{"formula": "ScInN2", "sg": "P3m1", "xc": "PBEsol", "incompressibility [GPa]": 139}
{"formula": "In2Ga3AlN6", "sg": "Cm", "case": "+1.2% biaxial strain in the (100) plane", "xc": "PBE", "hole conductivity effective mass (directional harmonic mean) [m₀]": 0.342, "strain-induced change in total energy [meV atom⁻¹]": 3.189, "average in-plane normal stress (+ tensile, − compressive) [GPa]": 3.275}
{"formula": "alpha-cristobalite silicon(IV) oxide", "xc": "SevenNet-0 (machine-learned potential)", "ΔHf [eV/atom]": -2.85, "expt.": "formation enthalpy -909.5 kJ/mol, or -3.142 eV/atom (α-cristobalite, 298 K)"}
{"formula": "YScInN3", "sg": "I4mm", "xc": "MACE-MPA-0 (machine-learned potential)", "Voigt–Reuss–Hill shear modulus [GPa]": 94.12, "aggregate Young's modulus Y (VRH) [GPa]": 232.3, "elastic stiffness c11 [GPa]": 330.8, "elastic stiffness c12 [GPa]": 68.32, "elastic stiffness c13 [GPa]": 101.5, "elastic stiffness c33 [GPa]": 162.9}
{"formula": "MgCd4ZnS6", "sg": "P3m1", "case": "-1.2% biaxial strain in the (10-10) plane", "xc": "r²SCAN", "average electron effective mass [m₀]": 0.19}
{"formula": "AuIn3", "sg": "C2/m", "case": "-0.75% biaxial strain in the (001) plane", "xc": "PBEsol", "lattice constant a [angstrom]": 6.134, "b-axis lattice constant [angstrom]": 3.548, "lattice constant c [angstrom]": 8.878, "density [g/cc]": 9.611, "avg. NN distance rNN [angstrom]": 2.877, "shortest bond length from In to its first coordination sphere [angstrom]": 2.797}
{"formula": "SrCaAsI", "sg": "Pmm2", "xc": "r²SCAN", "average electron effective mass [m₀]": 0.31}
{"formula": "wurtzite aluminium arsenide", "sg": "P6_3mc, no. 186", "case": "+3.6% biaxial strain in the (10-10) plane, other dimensions held", "xc": "GW (G₀W₀@PBE)", "computed energy band gap [eV]": 1.87, "expt.": "unstrained AlAs (cubic, F-43m): band gap 2.16 eV (indirect)"}
{"formula": "In2Sc5N7", "sg": "I-4m2", "xc": "PBEsol", "ΔHf [eV/atom]": -1.23}
{"formula": "chalcopyrite cadmium silicon diarsenide", "xc": "optB88-vdW", "remark": "without LO-TO splitting", "highest Γ-point phonon frequency [cm-1]": 364}
{"formula": "Zn2Cd4SeTe5", "sg": "Pmm2, no. 25", "xc": "PBE0@PBE", "computed direct gap Eg,dir [eV]": 2.120}
{"formula": "Pt7Si4", "sg": "Imm2", "case": "at 8 GPa", "xc": "r²SCAN", "computed energy band gap [eV]": 0.00}
{"formula": "ordered SnS0.5Se1.5", "case": "nanosheet", "xc": "PBE", "lattice constant a [angstrom]": 3.829, "b-axis lattice constant [angstrom]": 13.23, "avg. NN distance rNN [angstrom]": 2.673, "height difference Δz between the highest and lowest atoms [angstrom]": 3.366}
{"formula": "ordered Mg0.5Cd0.5SnS2", "sg": "Cmmm, no. 65", "case": "at 4 GPa", "xc": "PBE", "cell volume per atom [Å³ per atom]": 21.0}
{"formula": "SrSn3O4", "case": "sheet", "xc": "PW91", "ΔHf [eV/atom]": -1.64}
{"formula": "Au9InSn2", "sg": "P2, no. 3", "case": "+1.2% biaxial strain in the (001) plane", "xc": "WC", "DOS within ~0.4 eV of EF [states/eV per atom]": 0.308}
{"formula": "ZrNb5N6", "sg": "C2/m, no. 12", "xc": "r²SCAN", "DOS within ~0.4 eV of EF [states/eV per atom]": 0.438}
{"formula": "TiO2 (titanium(IV) oxide)", "sg": "Pnma, no. 62", "xc": "PBEsol", "static dielectric constant κ": 13.1, "expt.": "TiO2 (rutile, P42/mnm): static permittivity 100 (static)"}
{"formula": "HfZr2Cr", "sg": "Pmmm, no. 47", "case": "-1% biaxial strain in the (010) plane", "xc": "PBEsol", "magnetic moment [μ_B/atom]": 0.45}
{"formula": "beta-disodium disulfide", "case": "at 6 GPa", "xc": "PBE", "average electron effective mass [m₀]": 0.58}
{"formula": "CaMg3H8", "sg": "Immm, no. 71", "case": "at 1.5 GPa", "xc": "GLLB-SC", "average electron effective mass [m₀]": 0.66}
{"formula": "IrRuCo2", "sg": "P4/mmm, no. 123", "xc": "PET-OMat-S (machine-learned potential)", "incompressibility [GPa]": 224}
{"formula": "Al3As2Sb", "sg": "I-4m2, no. 119", "case": "+0.75% uniaxial strain along [001]", "xc": "AM05", "remark": "doubtful", "average electron effective mass [m₀]": 0.13}
{"formula": "CdCl2 (cadmium dichloride)", "sg": "R-3m, no. 166", "case": "+1.5% biaxial strain in the (0001) plane, other dimensions held", "xc": "LDA (VWN)+SOC", "computed direct gap Eg,dir [eV]": 3.218, "expt.": "unstrained CdCl2 (R-3m): band gap 6.4 eV (single crystal, near-normal-incidence reflectance)"}
{"formula": "NiCu2Al", "sg": "P2/m, no. 10", "xc": "PBE", "cell volume per atom [Å³ per atom]": 12.1}
{"formula": "Ca2H3NO6", "sg": "P-62m, no. 189", "xc": "LDA", "hole conductivity effective mass (directional harmonic mean) [m₀]": 3.204}
{"formula": "ZrTa4C5", "sg": "C2/m", "case": "+2.4% biaxial strain in the (001) plane", "xc": "PET-OMat-S (machine-learned potential)", "cell volume per atom [Å³ per atom]": 11.9}
{"formula": "ordered Ba0.5Sr0.5TaO3", "sg": "P4/mmm, no. 123", "xc": "PBEsol", "cell volume per atom [Å³ per atom]": 13.3}
{"formula": "chalcopyrite AgInS2", "sg": "I-42d", "case": "-3% biaxial strain in the (110) plane, other dimensions held", "xc": "PBEsol", "hole conductivity effective mass (directional harmonic mean) [m₀]": 0.167, "strain-induced change in total energy [meV atom⁻¹]": 19.99, "average in-plane normal stress (+ tensile, − compressive) [GPa]": -4.748}
{"formula": "GaS (gallium monosulfide)", "case": "nanosheet, +2.4% biaxial strain in its plane", "xc": "HSE06@PBE", "electron affinity (EA) [eV]": 4.07}
{"formula": "Sr2GeSi2O8", "sg": "P4bm, no. 100", "xc": "PBE", "cell volume per atom [Å³ per atom]": 13.7}
{"formula": "Cs2NaFeF6", "sg": "Fm-3m, no. 225", "xc": "PBEsol", "cell volume per atom [Å³ per atom]": 16.5, "expt.": "volume 16.68 Å³/atom (diffraction)"}